DFT results

We ran PBE+D3(BJ) on trigonal Cu1 P2 Sb1 Se6 (space group P-31c, trigonal) and found that its lattice constant a is 6.470 Å, its lattice constant c is 12.88 Å, its density is 5.128 g/cm³, its mean distance to the nearest neighbour is 2.327 Å, its shortest distance from Se to its first shell of neighbours is 2.215 Å and its longest distance from Se to its first shell of neighbours is 2.215 Å. We ran PBEsol on low cristobalite (SiO2) (at p = 6 GPa) and found that its lattice constant a is 4.681 Å, its lattice constant c is 6.301 Å, its density is 2.890 g/cm³, its mean distance to the nearest neighbour is 1.618 Å, its shortest distance from Si to its first shell of neighbours is 1.618 Å and its longest distance from Si to its first shell of neighbours is 1.623 Å. When SiO2 (P41212) at ambient pressure is measured, a = 4.979, c = 6.95 Å (301 K, diffraction). When SiO2 (cristobalite, P41212) at ambient pressure is measured, the density is 2.26 g/cm³ (X-ray density, phase in fly ash sintered at 1200 C, X-ray diffraction). When orthorhombic niobium manganese carbide (NbMnC) (space group Pnc2, orthorhombic) (+1.2% [001] uniaxial strain) is calculated with PBEsol, the lattice constant a is 5.083 Å, the lattice constant b is 4.602 Å, the lattice constant c is 5.990 Å, the density is 7.577 g/cm³, the mean distance to the nearest neighbour is 2.046 Å and the shortest distance from C to its first shell of neighbours is 2.036 Å. We ran rVV10 on trigonal Nb1 S3 Se2 Ta2 Te3 W1 (space group P3m1, trigonal) and found that its lattice constant a is 3.497 Å, its lattice constant c is 26.39 Å, its density is 7.580 g/cm³, its mean distance to the nearest neighbour is 2.619 Å, its shortest distance from W to its first shell of neighbours is 2.595 Å and its longest distance from W to its first shell of neighbours is 2.761 Å. We ran r2SCAN on trigonal Ge1 O8 Si2 Sn1 (space group P3, trigonal) and found that its lattice constant a is 5.228 Å, its lattice constant c is 9.195 Å, its density is 2.864 g/cm³, its mean distance to the nearest neighbour is 1.676 Å, its shortest distance from Sn to its first shell of neighbours is 1.909 Å and its longest distance from Sn to its first shell of neighbours is 1.941 Å. When orthorhombic Ge1 Pt2 Si1 (space group Pmc21, orthorhombic) ((001) in-plane biaxial strain of -3%) is calculated with r2SCAN, the lattice constant a is 3.551 Å, the lattice constant b is 5.870 Å, the lattice constant c is 5.916 Å, the density is 13.22 g/cm³, the mean distance to the nearest neighbour is 2.426 Å and the shortest distance from Pt to its first shell of neighbours is 2.408 Å. When trigonal magnesium cadmium zinc sulfide (MgCd2ZnS4) (space group P3m1, trigonal) (+1% [1-100] uniaxial strain) is calculated with r2SCAN, the lattice constant a is 4.054 Å, the lattice constant c is 13.19 Å, the density is 3.945 g/cm³, the mean distance to the nearest neighbour is 2.441 Å, the shortest distance from Zn to its first shell of neighbours is 2.333 Å and the longest distance from Zn to its first shell of neighbours is 2.439 Å. We ran PBE on NaLiSc2Te4 (space group P4/mmm) and found that its lattice constant a is 6.030 Å, its lattice constant c is 5.851 Å, its density is 4.920 g/cm³ and its mean distance to the nearest neighbour is 2.925 Å.